We ran PBEsol on 2H-copper scandium oxide in P6<sub>3</sub>/mmc and found that its E<sub>form</sub> is -2.41 eV/atom.
We ran PBEsol+D3 on an atomically thin sheet of ordered BiSbSe<sub>1.5</sub>Te<sub>1.5</sub> in Pm (N = 2 layers) and found that its calculated smallest valence-to-conduction band gap at the same k-point is 0.509 eV.
When a (010)-oriented surface of ordered TaAs<sub>0.5</sub>P<sub>0.5</sub> in Imm2 (6.8 Å thick) is calculated with PBEsol, the average nearest-neighbor distance ⟨d<sub>NN</sub>⟩ is 2.502 Å, the vertical distance between the film's topmost and bottommost nuclei is 5.616 Å and the shortest interatomic distance is 2.466 Å.
When a (100)-oriented surface of ordered In<sub>0.5</sub>Al<sub>0.5</sub>P in Pmn2<sub>1</sub> (4.0 Å thick) is calculated with HSE06, the calculated energy band gap is 2.86 eV. Experiment gives In0.5Al0.5P (zincblende random alloy, F-43m) a smallest direct gap of 2.6 eV (film, low-temperature optical absorption).
We ran r2SCAN+rVV10 on ZrZn<sub>4</sub>Sb<sub>2</sub>As<sub>2</sub> in P4/mmm and found that its electronic DOS in a window of about ±0.4 eV centered on the Fermi energy is 0.255 states/eV per atom.
We ran PBEsol on a (110)-oriented surface of B2 InPd (9.2 Å thick) and found that its E<sub>surf</sub> is 0.92 J m⁻².
When a (010)-oriented surface of SnZnNa<sub>2</sub>O<sub>4</sub> in C2/m (7.9 Å thick) is calculated with PBEsol, the average nearest-neighbor distance ⟨d<sub>NN</sub>⟩ is 2.084 Å, the vertical distance between the film's topmost and bottommost nuclei is 6.693 Å and the shortest interatomic distance is 1.925 Å.
When a (11-20)-oriented surface of AlGaBAs<sub>3</sub> in P3m1 (5.8 Å thick) is calculated with r2SCAN, the conduction band minimum below the vacuum level is 4.23 eV.
We ran r2SCAN on a (001)-oriented surface of Cd<sub>2</sub>P<sub>3</sub>I in C2/c (14.7 Å thick) and found that its average nearest-neighbor distance ⟨d<sub>NN</sub>⟩ is 2.475 Å, its vertical distance between the film's topmost and bottommost nuclei is 13.87 Å and its shortest interatomic distance is 2.164 Å.
When ordered Cs<sub>2</sub>Sb<sub>1.5</sub>As<sub>0.5</sub>P in Cm is calculated with HSE06@PBE, the calculated energy band gap is 0.90 eV.
We ran r2SCAN on the (110) surface of CrTaO4 in I41md (7.0 Å film) and found that its largest local magnetic moment (spin contribution) is 2.397 μB.
We ran PW91 on a (11-20)-oriented surface of InBNP in P3m1 (6.8 Å thick) and found that its VBM depth below vacuum is 4.82 eV.
We ran PBE+D3(BJ) on AlGa<sub>5</sub>Sb<sub>6</sub> in C222 (remark: doubtful: it includes the strain energy of another functional's geometry) and found that its E<sub>form</sub> is -0.11 eV/atom.
We ran PBEsol on a (11-20)-oriented film of AlBN<sub>2</sub> (~7 Å thick, indexed on the ordered crystal's axes, outermost Al replaced by Ga) and found that its VBM depth below vacuum is 5.21 eV.
We ran PBEsol on barium disilicide (BaSi<sub>2</sub>) in P6/mmm and found that its cell length a is 4.093 Å and its lattice parameter c is 5.004 Å. Measurements on it find a = 4.39, c = 4.83 Å (diffraction).
We ran PBEsol on neutral magnesium on the zinc site (site 1 of 2) in Zn<sub>2</sub>CdMg<sub>3</sub>O<sub>6</sub> in P3m1 (36-atom supercell, referenced to the pure elements) (remark: doubtful: it includes the strain energy of another functional's geometry) and found that its E<sub>form</sub> is -2.38 eV.
When an atomically thin sheet of Mo<sub>2</sub>WS<sub>6</sub> in Cm (N = 2 layers) is calculated with PBE, the calculated energy band gap is 1.17 eV.
When neutral ruthenium on the iridium site (site 1 of 2) in Ir<sub>2</sub>RuWO<sub>8</sub> in Pmmm (24-atom supercell, referenced to the pure elements) is calculated with PBE, the E<sub>form</sub> is -0.85 eV.
We ran PBEsol on a (001)-oriented surface of lead chromate (PbCrO<sub>4</sub>) in P2<sub>1</sub>/c (3.5 Å thick) (remark: doubtful) and found that its E<sub>surf</sub> is 0.24 J m⁻².
We ran LAK on a (001)-oriented surface of SnZrO<sub>4</sub> in I4<sub>1</sub>/amd (5.2 Å thick) (remark: doubtful: it includes the strain energy of another functional's geometry) and found that its E<sub>surf</sub> is 2.28 J m⁻².
When P substituting for Se (next to 3 Mo) in WMo3S6Se2 in P3m1 (16.7% P) is calculated with PBE (remark: doubtful), the total spin magnetic moment of the cell is 0.248 μB and the largest local magnetic moment (spin contribution) is 0.056 μB.
When Hf2ZrSe6 in C2/m is calculated with vdW-DF-C09, the E<sub>form</sub> is -1.41 eV/atom.
When Te substituting for As (site 2 of 3) in Al4As3Sb in R3m (1 in 12) is calculated with PBE, the cell length a is 4.185 Å, the lattice parameter c is 40.54 Å, the avg. dopant–NN distance (4 neighbors) is 2.740 Å and the relative change in mean atomic volume is 1.822 %.
We ran PBE on Si<sub>3</sub>GeCSn in P1 and found that its hole effective mass (harmonic mean over directions) is 0.243 m_0.